{"compound": "orthorhombic yttrium chromium oxide YCrO3", "space_group": "Pnma", "system": "under biaxial strain of +1% in the (100) plane", "measured": "YCrO3 (Pnma): ordered moment 2.45 μB (for Cr, at 12 K, by neutron diffraction, on a powder)", "method": "revTPSS", "remark": "not the ground state", "hole effective mass (harmonic mean over directions) [m₀]": 2.379, "largest on-site spin moment [Bohr magnetons]": 2.769}
{"compound": "orthorhombic titanium platinum silicide TiPtSi2", "space_group": "Pmmm", "method": "GGA-PBEsol", "a-axis length [Å]": 3.486, "b-axis length [Å]": 3.843, "c-axis length [Å]": 4.158, "D_calc [g/cm^3]": 8.915, "⟨d_NN⟩ [Å]": 2.595, "shortest Si nearest-neighbour distance [Å]": 2.595}
{"compound": "trigonal ScBN2", "space_group": "P3m1", "method": "GGA-PBE", "atomic volume [Å³ per atom]": 10.3}
{"compound": "Ti5C2N3", "space_group": "R-3m", "system": "-3% biaxial strain in the (0001) plane", "method": "GGA-PBEsol", "a-axis length [Å]": 2.909, "c-axis length [Å]": 37.43, "D_calc [g/cm^3]": 5.548, "⟨d_NN⟩ [Å]": 2.085, "shortest Ti nearest-neighbour distance [Å]": 2.076, "d_max from Ti to its first coordination shell [Å]": 2.106}
{"compound": "hexagonal MoSeTe", "space_group": "P63mc", "method": "PBE+D3(BJ)", "atomic volume [Å³ per atom]": 21.7}
{"compound": "orthorhombic intermetallic TiNbMo2", "space_group": "Imm2", "system": "under biaxial strain of -1.5% in the (001) plane", "method": "GGA-PBE", "atomic volume [Å³ per atom]": 16.2}
{"compound": "Si-XII", "system": "under biaxial strain of +0.5% in the (0001) plane", "measured": "unstrained Si (Fd-3m): highest zone-centre phonon 520.9 cm⁻¹ (Raman)", "method": "GGA-PBEsol", "remark": "without LO-TO splitting", "ω_max(Γ) [cm^-1]": 478}
{"compound": "SnSSe", "space_group": "C2", "system": "I212121 order", "method": "GGA-PBEsol", "atomic volume [Å³ per atom]": 29.0}
{"compound": "monoclinic Nb2TaAsO10", "space_group": "Pm", "system": "uniaxial strain ∥ [010]: -3%, transverse dimensions constant", "method": "DFT-LDA", "computed direct band gap [eV]": 0.720}
{"compound": "SnSi3Ge4", "space_group": "P-4m2", "system": "+1.6% uniaxial strain along [001]", "method": "GFN1-xTB (tight binding)", "computed direct band gap [eV]": 0.417}
{"compound": "InGa2As3", "space_group": "P3m1", "system": "+1.6% biaxial strain in the (10-10) plane", "method": "GGA-PBEsol", "atomic volume [Å³ per atom]": 25.0}
{"compound": "monoclinic intermetallic Ni3Au3Sn2", "space_group": "Pm", "system": "at the lattice parameters of Ni3Cu3Sn2", "method": "GGA-PBE", "⟨d_NN⟩ [Å]": 2.611, "average Au-site bond length (12 nearest neighbors) [Å]": 2.699}